Computed values

When KCdSb [P4/nmm] is calculated with PBEsol, the elastic modulus C44 is 9.82 GPa, the ν (Hill average) is 0.275, the longitudinal wave velocity of the polycrystalline aggregate is 2.952 km/s, the aggregate shear-wave velocity VS is 1.645 km/s and the θD^el is 173.3 K. Measurements on it find a longitudinal speed of sound of 2.688 km/s (tetragonal, ceramic, 300 K, ultrasonic echometer) and a transverse speed of sound of 1.565 km/s (tetragonal, ceramic, 300 K, ultrasonic echometer).
We ran SevenNet-l3i5+D3(BJ) (machine-learned potential) on ordered AlSe0.5S0.5 [R3m] and found that its elastic modulus C44 is 1.50 GPa.
When wurtzite Si0.5Ge0.5 [P6_3mc] is calculated with GFN1-xTB (tight binding), the elastic modulus C44 is 29.89 GPa, the ν (Hill average) is 0.284, the Vickers hardness (empirical model) is 5.757 GPa, the longitudinal wave velocity of the polycrystalline aggregate is 5.918 km/s, the aggregate shear-wave velocity VS is 3.249 km/s and the θD^el is 378.4 K.
When ordered PtS1.75Te0.25 [R3m] is calculated with MACE-MPA-0 (machine-learned potential), the elastic modulus C44 is 21.06 GPa.